Computed values

With PBE+D3(BJ), we obtain for K₂PbSnO₃ (C2) (ε_biax = -1% in the (001) plane) a computed band gap of 1.2 eV. With HSE06, we obtain for Ge₂SiN₄ (Cc) (uniaxial strain ∥ [010]: -2%) a computed band gap of 4.3 eV. Calculations on MgSnZn₂O₄ (Cm) with LDA (VWN) yield a computed band gap of 0.9 eV. Calculations on ordered Hf₀.₅Zr₀.₅O₂ (Pc) with PBE0@PBE yield a computed band gap of 6.7 eV. With HSE06, we obtain for InTaC₂ (P6₃mc) a computed band gap of 1.2 eV. Calculations on Ni6MgAlC2 (P4/mmm) with LAK yield a computed band gap of 0.0 eV. With PBEsol, we obtain for Al3As2Sb (Imm2) (+0.8% uniaxial strain along [100]) a computed band gap of 1.0 eV. Calculations on Al2CS (R3m) (+1% uniaxial strain along [1-100]) with HSE06@PBE yield a computed band gap of 1.8 eV. Calculations on half-Heusler LiAuSb (uniaxial strain ∥ [110]: +1.5%) with r2SCAN yield a computed band gap of 0.0 eV. Calculations on ordered Sc₀.₂₅Ga₀.₂₅Al₀.₅N (P4̄2m) (sheared by +2.25% between the [001] and [100] axes) with GW (G0W0@PBE) yield a computed band gap of 4.1 eV. With LDA, we obtain for a 2D form of YCI (+3% in-plane uniaxial strain perpendicular to the shortest lattice vector) a computed band gap of 0.0 eV. With PBE0@PBE, we obtain for InGa2N3 (I-4m2) (+2% uniaxial strain along [001]) a computed band gap of 2.4 eV. Calculations on PbBi₂RuO₆ (Pmm2) with PBEsol+U yield a computed band gap of 0.0 eV. Calculations on Ti₄VN₅ (R3̄m) (ε_biax = +2.25% in the (112̄0) plane) with SCAN yield a computed band gap of 0.0 eV. Calculations on AgSe (F4̄3m) with LDA (VWN) yield a computed band gap of 0.0 eV. Experimentally, KAg2PS4 (I-42m) has an optical gap of 2.92 eV (at an unstated temperature, from a Tauc plot). Calculations on KAg₂PS₄ (I4̄2m) with B3LYP yield a computed band gap of 2.6 eV.